HSE06 gives CuGaBr4 in P-42c, tetragonal a computed smallest direct gap of 3.40 eV, a density ρ of 3.97 g/cm³ and an E_compound − E_competing phases of -33 meV/atom.
r2SCAN gives CeIr4Be4 in P42/nmc, tetragonal a V/N of 13.2 Å³ per atom.
r²SCAN+rVV10 predicts that BaTeO3 (barium tellurite) in R3c, rhombohedral has a computed band gap Eg of 3.55 eV. In the lab, BaTeO3 (P21/m) shows an optical gap of 3.8 eV (from a Tauc plot for direct transitions, at an unstated temperature, by diffuse reflectance, on a powder).
HSE06 predicts that NaHP2O6 in P1, triclinic has a V/N of 14.9 Å³ per atom.
r2SCAN predicts that LuOF (lutetium oxide fluoride) in R-3m, rhombohedral has a density ρ of 9.39 g/cm³, an E_compound − E_competing phases of 18 meV/atom and a cohesive energy of 6.81 eV per atom.
PBE gives ZrNiAl in P-62m, hexagonal a K0 of 138 GPa.
spin-polarised G0W0@r²SCAN predicts that Cs2KFeF6 in Fm-3m has an E(lowest empty d) − E_CBM (G0W0, r2SCAN starting point) of 0.00 eV.
r2SCAN gives Cs2KAuF6 in P4/m, tetragonal a magnetic moment per atom of 0.00 μ_B/atom.
r²SCANh predicts that Li2ZnO2 in P42/nmc, tetragonal has a formation energy per atom of -1.84 eV per atom.
PBE gives ErHf2B6 in P6/mmm (remark: 4f moments left out) a magnetic moment per atom of 0.00 μ_B/atom.
r2SCAN gives Ca2RuOs2B5 in C2, monoclinic a magnetic moment per atom of 0.00 μ_B/atom.
r²SCAN+U predicts that LiFeO2 (lithium iron dioxide) in P-4m2, tetragonal has a magnetic moment per atom of 0.00 μ_B/atom.
r2SCAN gives HfTaGaC in R3m, rhombohedral a formation energy per atom of -0.67 eV per atom.
r2SCAN gives Pa2MnSi5 in Amm2, orthorhombic a magnetic moment per atom of 0.00 μ_B/atom.
r2SCAN predicts that Na2BN2 in Immm, orthorhombic has a V/N of 17.8 Å³ per atom.
r2SCAN gives Ba2LaVO6 in Cmc21, orthorhombic a density ρ of 5.06 g/cm³, an E_compound − E_competing phases of 39 meV/atom and a cohesive energy of 6.18 eV per atom.
r2SCAN gives Ca4Ru8B7 in Pm, monoclinic a density ρ of 6.68 g/cm³, a cohesive energy of 5.67 eV per atom and a density of states at the Fermi level of 0.39 per eV per atom.
r2SCAN predicts that alpha-ZrNI in Pmmn has a negative of the reaction energy for O2 uptake of 6.45 eV per molecule and an O2 mass uptake (step 1) of 10.3 %.
r²SCAN+rVV10 predicts that LiV2F7 in C2221, orthorhombic (remark: the magnetic order is undecided) has a maximum magnetic moment on an individual atom of 1.58 μB, a saturation magnetic polarisation Js of 0.43 T and a FM stabilisation energy against the most favourable competing order of 0.0 meV per magnetic atom.
a test of r²SCAN+U's magnetic order (no splitting calculated) gives TaMoO4 in I41md, tetragonal an average altermagnetic spin splitting (HSE06) of 0.000 eV.
HSE06 gives Rb4CO2(C2O4)2 in P2/m, monoclinic a computed smallest direct gap of 4.82 eV.
PBE predicts that Rb2Na2HgBi2 in R-3m, rhombohedral has a formation energy per atom of -0.32 eV per atom.
r²SCAN+rVV10 gives otavite (cadmium(II) carbonate) in R-3c, rhombohedral a formation energy per atom of -1.55 eV per atom. As measured, it has a formation enthalpy of -750.6 kJ/mol.
r2SCAN predicts that TbRhBi in P63mc, hexagonal (remark: 4f moments left out) has a magnetic moment per atom of 0.00 μ_B/atom.
r²SCAN+rVV10 gives Ni2ZnB2 in Cmmm, orthorhombic a magnetic moment per atom of 0.00 μ_B/atom.
r2SCAN gives LiMgAuC4 in C2, monoclinic a magnetic moment per atom of 0.00 μ_B/atom.
r2SCAN predicts that Ba8Hg2O7I2 in C222 has a density ρ of 5.24 g/cm³, an E_compound − E_competing phases of 127 meV/atom and a cohesive energy of 4.37 eV per atom.
HSE06 predicts that Cs2PtAs2 in Cmcm, orthorhombic has a computed smallest direct gap of 1.79 eV.
r²SCAN+D4 gives P4N2H4S5 in P1 a V/N of 17.7 Å³ per atom.
HSE06 predicts that Li2Te2O5 in Pccn has a computed smallest direct gap of 4.23 eV.
LDA predicts that hexagonal tantalum diboride (compare: elements) has a DFT-LDA atomic volume of 8.85 Å³ per atom and a LDA formation energy of -0.719 eV per atom. Experimentally, TaB2 (P6/mmm) has a volume of 8.81 Å³/atom (diffraction) and a formation enthalpy of -189 kJ/mol (at 298 K, by fluorine bomb calorimetry).
HSE06 gives Ba4TiGe3O12 in P1, triclinic a magnetic moment per atom of 0.00 μ_B/atom.